Calculated properties

When Bi2 Mg4 O1 (I4/mmm) is calculated with vdW-DF-C09, the volume per atom is 21 Å3/atom. When Au1 Co1 Ti4 (P4/mmm) is calculated with MACE-MPA-0 (machine-learned potential), the volume per atom is 16 Å3/atom. When Al1 Mo3 Nb3 Ta1 (R3) (-0.75% biaxial strain in the (11-20) plane) is calculated with MACE-MPA-0 (machine-learned potential), the volume per atom is 17 Å3/atom. We ran HSE12 on Ag4 Mg1 Ti1 (Cmmm) and found that its volume per atom is 17 Å3/atom. When C18H16N2O4 (P-1) is measured, the volume is 9.92 Å³/atom (293 K, diffraction). When C18H16N2O4 (P-1) is calculated with r2SCAN+D3(BJ)-ATM, the volume per atom is 9 Å3/atom. When SnBeS2 (R-3m) (at 1.5 GPa) is calculated with DFT (r2SCAN), the volume per atom is 18 Å3/atom. We ran DFT (r2SCAN) on Np1 Si3 (P4/mmm) (+1.6% biaxial strain in the (001) plane) and found that its volume per atom is 17 Å3/atom. When SrMgAg2In2 (P-3m1) (+0.5% biaxial strain in the (0001) plane) is calculated with DFT (PBEsol), the volume per atom is 24 Å3/atom. We ran MACE-MPA-0+D3(BJ) (machine-learned potential) on B2Br3I3 (Pm) (at 2 GPa) and found that its volume per atom is 31 Å3/atom. We ran rev-vdW-DF2 on Mo1 S4 Se2 Sn2 (C2/m) (-2% biaxial strain in the (001) plane) and found that its volume per atom is 22 Å3/atom. When AlBrI2 (P-1) (at 4 GPa) is calculated with BEEF-vdW, the volume per atom is 33 Å3/atom. We ran DFT (r2SCAN) on Au1 Ca1 Sc1 (P-62m) and found that its volume per atom is 24 Å3/atom. When Fe1 Ga1 Ni1 Ti1 (F-43m) is calculated with mBEEF (remark: not the ground state), the volume per atom is 12 Å3/atom. We ran DFT (r2SCAN) on Au5 In2 Ni1 (Pmm2) and found that its volume per atom is 17 Å3/atom. When MgLa2Zn3 (P4/mmm) is calculated with r2SCAN+SOC, the volume per atom is 23 Å3/atom. We ran DFT (r2SCAN) on Mg1 Pt4 Zn3 (I4/mmm) and found that its volume per atom is 14 Å3/atom. We ran hybrid DFT (HSE06) on C1 Cr2 N2 Nb2 (Imm2) and found that its volume per atom is 11 Å3/atom. We ran hybrid DFT (HSE06) on Au5 Mg2 P2 (P4/mmm) and found that its volume per atom is 18 Å3/atom. When Au3 Co3 Cu1 In3 (P3m1) is calculated with PET-OMat-S (machine-learned potential), the volume per atom is 17 Å3/atom. We ran DFT (PBEsol) on BeZnTe2 (P-4m2) (+0.75% biaxial strain in the (001) plane) and found that its volume per atom is 25 Å3/atom. We ran MACE-MPA-0 (machine-learned potential) on Pb2Lu2O5 (P4/mmm) and found that its volume per atom is 16 Å3/atom. We ran rev-vdW-DF2 on Bi2 O4 Sr1 (C2/m) (at 3 GPa) and found that its volume per atom is 17 Å3/atom. When Cl1 Eu2 H3 (P-3m1) is calculated with DFT (r2SCAN), the volume per atom is 16 Å3/atom. We ran r2SCAN+D3(BJ) on TiSn3SSe7 (P3m1) (-0.75% biaxial strain in the (0001) plane) and found that its volume per atom is 25 Å3/atom. When Fe2 Ga1 La1 (P63/mmc) (no spin) is calculated with DFT (PBEsol), the volume per atom is 18 Å3/atom. When Al6 B1 Sb7 (R3m) is calculated with DFT (PBEsol), the volume per atom is 28 Å3/atom. When Al2 O7 Ti2 (C2/c) (+0.75% uniaxial strain along [001]) is calculated with PET-OMAD-S (machine-learned potential), the volume per atom is 12 Å3/atom. In experiments on unstrained Au3 Cu1 (Pm-3m), the volume is 15.76 Å³/atom (diffraction). We ran DFT (r2SCAN) on Au3 Cu1 (Pmmn) (+0.8% biaxial strain in the (001) plane) and found that its volume per atom is 16 Å3/atom. When Cs1 O8 Sb2 Ta1 (C2/m) is calculated with DFT (r2SCAN), the volume per atom is 20 Å3/atom. We ran GFN1-xTB (tight binding) on As3 In4 N1 (P3m1) and found that its volume per atom is 25 Å3/atom. We ran r2SCAN+rVV10+SOC on H8 N2 Pb4 S2 (C2/c) and found that its volume per atom is 16 Å3/atom. We ran DFT (r2SCAN) on Co1 H6 Rb3 (Fm-3m) and found that its volume per atom is 15 Å3/atom.